First-principles data

r2SCAN+rVV10 run on NbMoTi2Si4 (Pmm2), Mn substituting for Ti (next to 4 Mo and 6 Si), 1 in 8 finished: density of states within about 0.4 eV of the Fermi level = 0.479 states/eV per atom, spin polarisation near the Fermi level = 0.52 %, net spin moment of the cell = 2.416 μB, largest spin moment on one atom = 2.802 μB
AM05 run on orthorhombic CdHg2Te3 (#44), (010) surface, 20.7 Å film finished: electron affinity = 4.31 eV
PBEsol run on hexagonal close-packed palladium, (10-10) surface, 14.1 Å film finished: surface energy = 1.73 J/m² [experimental value: Pd (fcc, Fm-3m): mean surface energy = 2.1 J/m²]
PBE run on trigonal C2SiTi (#156), (11-20) surface, 6.5 Å film finished: ionization potential = 4.23 eV
PBEsol run on hexagonal B2LaRu3 (#191) finished: density of states within about 0.4 eV of the Fermi level = 0.731 states/eV per atom
PBEsol+D3(BJ) run on orthorhombic AlAuSe2 (#31) (remark: doubtful: the gap is so narrow that the bands may be inverted) finished: mean electron effective mass = 0.26 electron masses
HSE06@PBE run on trigonal Pb6S5Se (#164), (10-10) surface, 3.6 Å film finished: computed band gap = 1.49 eV
SevenNet-l3i5 (machine-learned potential) run on monoclinic Al3GaO6 (#8), neutral O vacancy (site 2 of 6), 30-atom cell, from the pure elements finished: formation energy = 7.12 eV
PBEsol run on NdMn2Si2 (I4/mmm) finished: net magnetic moment = 1.31 μB per atom [experimental value: saturation moment per atom = 1.03 μB (ThCr2Si2 type, powder, 4.2 K, at 20 kOe, Faraday method)]
r2SCAN run on monoclinic As3In5P2 (#8), neutral In vacancy (site 5 of 5), 30-atom cell (remark: doubtful: the moment doesn't fit the electron count, so bands are partly filled on this k-mesh) finished: net spin moment of the cell = 1.34 μB, largest spin moment on one atom = 0.197 μB
PBE run on orthorhombic NiPtSi2 (#26), (010) surface, 17.6 Å film finished: work function = 4.70 eV
PBEsol+D3 run on ilmenite potassium metaantimonate finished: volume = 15.6 Å³ per atom [experimental value: volume = 15.11 Å³/atom (diffraction)]
PBEsol run on trigonal Mg3MnO6Zn2 (#156), neutral O vacancy (site 4 of 6), 36-atom cell (remark: not the ground state) finished: density of states within about 0.4 eV of the Fermi level = 0.043 states/eV per atom, spin polarisation near the Fermi level = 8.08 %, net spin moment of the cell = 15 μB, largest spin moment on one atom = 3.816 μB
SevenNet-l3i5 (machine-learned potential) run on orthorhombic MoO9W2 (#65) finished: volume = 15.6 Å³ per atom
PBEsol run on rhombohedral AuPd (#166), neutral interstitial H atom, 32-atom cell, Au-rich finished: formation energy = -0.26 eV
SCAN run on gallium arsenide, (110) surface, 12.2 Å film (remark: doubtful: it includes the strain energy of another functional's geometry) finished: surface energy = 0.71 J/m² [experimental value: surface energy = 0.86 J/m² (zinc-blende, (110) face)]